First-principles data

## GdInO3 (space group P63cm)
r2SCAN+rVV10 results
remark: the magnetic order is undecided
net magnetic moment μ: 0.47 μ_B/atom

## Sr5Nb3O12F (space group P63/m)
G0W0 from r2SCAN results
calculated Eg^G₀W₀: 6.75 eV

## La3Ni3Al (space group Cmcm)
r2SCAN results
E_form: -0.36 eV per atom

## Ti5Cu3 (space group P4/mmm)
r2SCAN+rVV10 results
remark: the magnetic order is undecided
net magnetic moment μ: 0.00 μ_B/atom

## Y2Sc4O9 (space group P-3c1)
an optimally tuned hybrid with spin-orbit coupling results
calculated electronic band gap: 6.73 eV

## Ag3InF7 (space group C2/c)
HSE06 results
calculated direct gap Eg^dir: 1.70 eV
calculated band gap with SOC: 1.63 eV

## MgZnSi2Sb4 (space group I-4)
r2SCAN results
calculated direct gap Eg^dir: 0.87 eV

## Fe5Ni7 (space group C2/m), (312) slab
BEEF-vdW, on RPBE's structures results
E_ads(H) from BEEF-vdW: -0.22 eV

## Cu20O8(NO4)(AsO4)7 (space group P1)
r2SCAN+U results
mean atomic volume: 11.4 Å^3/atom

## alpha-PbO2 (space group Pbcn), interstitial P
r2SCAN results
remark: with the framework broken
E_bind (single P interstitial): 5.21 eV

## RuIrO4 (space group Cmmm)
r2SCAN results
elongation of the equilibrium crystal habit: 1
degree of flatness of the equilibrium particle shape: 1.04
Wulff area ratio A_{hkl}/A_total for the dominant form: 50 %
average surface energy of the equilibrium crystal shape: 1.721 J/m2
energy of formation of a 5 nm nanocrystal: -0.932 eV per atom
Wadell sphericity of the Wulff polyhedron: 0.91

## Ca2GaSbN4 (space group Pmn21)
HSE06 results
mean atomic volume: 15.3 Å^3/atom

## C40 VSi2 (space group P6422)
PBEsol results
shear modulus: 156 GPa
modulus of elasticity: 367 GPa
experiment: shear modulus = 147.9 GPa (single crystal, Hill average of measured single-crystal elastic constants), Young's modulus = 331 GPa

## SrCuN (space group Pnma)
r2SCAN results
E_form: -0.55 eV per atom

## HfPd5 (space group Cmmm)
r2SCAN+rVV10 results
mean atomic volume: 15.3 Å^3/atom

## HoScRh8B8 (space group P-4m2), (001) slab
r2SCAN results
r²SCAN adsorption energy E_ads of molecularly adsorbed CH4: -0.37 eV

## OsSi2 (space group Cmce)
HSE06 results
calculated electronic band gap: 1.43 eV
experiment: band gap = 1.4 eV (thermal activation of high-temperature resistivity)

## SrGaGe2 (space group P-3m1), (0001) slab
r2SCAN+rVV10 results
work function: 4.79 eV

## ZnScGaO4 (space group P21/m)
r2SCAN results
bulk modulus B0: 157 GPa

## TaCuGa2 (space group P4/mmm)
revTPSS results
calculated density: 11.12 g/cc
DOS at EF: 0.21 per eV per atom

## VNi2Ir (space group I-4m2)
r2SCAN results
net magnetic moment μ: 0.00 μ_B/atom

## Ti3AlC (space group Pm-3m), species: O2
r2SCAN results
energy released on O2 uptake: 11.61 eV per molecule
O2 uptake by weight in the first reaction step: 2.5 %

## ErTi2Fe9 (space group R-3m)
r2SCAN results
mean formation energy of a set of vacancies: 2.21 eV

## Ba3Nd4O9 (space group Cc)
r2SCAN results
mean atomic volume: 17.0 Å^3/atom